Mg3Se2S (P-3m1, #164) / HSE06 / calculated band gap 2.81 eV
K2Ag2SnSe4 (P2/c) / HSE06 / calculated band gap 1.81 eV [measured: K2Ag2SnSe4 (monoclinic): band gap = 1.8 eV (single crystal)]
ordered MgTe0.8S0.2 (I-4, #82) / DD-r2SCANH with spin-orbit coupling / calculated band gap 3.87 eV
SnAu2ZnTeS3 (Cm, #8) / r2SCAN+rVV10 / calculated band gap 0.00 eV
cristobalite-type GeO2 (P4_12_12, #92) / QSGW / calculated band gap 8.45 eV [measured: GeO2 (rutile, P42/mnm): band gap = 4.68 eV (10 K, optical absorption)]
Nb2CaO6 (Fm-3m, #225) / r2SCAN+rVV10 / calculated band gap 1.97 eV
Zn56Mg7BaO64 (Cm, #8) / r2SCAN / calculated band gap 1.54 eV
ordered BeSiAs1.5P0.5 (C2, #5) / HSE06 / calculated band gap 1.58 eV